According to HISS, NiAs-type titanium(II) selenide has a V/N of 16.5 Å³ per atom. When TiSe (P63/mmc) is measured, the volume is 17.06 Å³/atom (diffraction).
At the HSE12 level, Ca1 Fe2 Si2 (space group I4/mmm, #139) (+1% [100] uniaxial strain) (remark: doubtful) shows a V/N of 17.3 Å³ per atom.
According to r²SCAN+SOC, Pb4 S3 Se2 Sn1 (space group Imm2, #44) ((100) in-plane biaxial strain of -3%) has a V/N of 26.2 Å³ per atom.
According to WC, H1 I1 In1 (space group Immm, #71) has a V/N of 28.5 Å³ per atom.
At the rMS-RPBEl level, ordered Sn₀.₅Si₀.₅O₂ (space group Pnc2, #30) shows a V/N of 10.1 Å³ per atom.
At the HSE level, Ni6 Pb1 Sn1 (space group Cmmm, #65) shows a V/N of 12.9 Å³ per atom.
According to mBEEF, Si1 Ta1 (space group I4₁/amd, #141) has a V/N of 15.0 Å³ per atom.
At the r²SCAN level, Ag2 Ge1 S1 Te2 (space group Cmc2₁, #36) (external pressure of 2 GPa) shows a V/N of 26.9 Å³ per atom.
According to SG4, Cs1 Nb1 O4 Rb2 (space group I4̄2m, #121) has a V/N of 25.0 Å³ per atom.
At the r²SCAN level, AgCd2InS4 (space group I-42m) (-3% biaxial strain in the (001) plane) shows a V/N of 24.6 Å³ per atom.
According to HSE, Be1 S3 Te1 Zn3 (space group P3m1, #156) has a V/N of 20.7 Å³ per atom.
At the HSE level, B1 Sb2 Ti6 (space group P6̄2m, #189) shows a V/N of 16.4 Å³ per atom.
According to HSE, Ir2 Pt1 (space group I4/mmm, #139) has a V/N of 14.4 Å³ per atom.
At the PET-OMat-S (machine-learned potential) level, TaMn4Ru (space group F-43m) shows a V/N of 12.4 Å³ per atom.
According to Stillinger-Weber (force field), CdZn7Se2Te6 (space group Pmm2) (+1.6% biaxial strain in the (010) plane) has a V/N of 28.1 Å³ per atom.
At the CHGNet 0.3.0 (machine-learned potential) level, Co1 Cu1 Ni1 Sn2 (space group P3m1, #156) shows a V/N of 16.1 Å³ per atom.
According to MS-PBEl, Pd1 Y1 (space group Cmcm, #63) has a V/N of 22.6 Å³ per atom.
According to OFR2, Ba1 La2 Mg3 (space group P4/mmm, #123) (-4.5% [110] uniaxial strain) has a V/N of 32.5 Å³ per atom.
According to HISS, Hf2 Pt9 Ti1 (space group P3̄m1, #164) ((0001) in-plane biaxial strain of -2.25%) has a V/N of 15.1 Å³ per atom.
According to GGA-PBEsol, Cd1 Hg1 K2 Sb2 (space group P6̄m2, #187) has a V/N of 33.8 Å³ per atom.
According to r²SCAN+D3(BJ), Sn2PtS3Se3 (space group P3m1) has a V/N of 23.0 Å³ per atom.
At the GGA-PBEsol level, Re3SnGe2 (space group P6/mmm) shows a V/N of 17.9 Å³ per atom.
According to HISS, Co2 Fe1 Ru1 Sc2 Zr2 (space group I4mm, #107) has a V/N of 15.8 Å³ per atom.
According to r²SCAN, Co5 Ge4 Ni1 Pt2 (space group Fmm2, #42) (remark: doubtful) has a V/N of 13.1 Å³ per atom.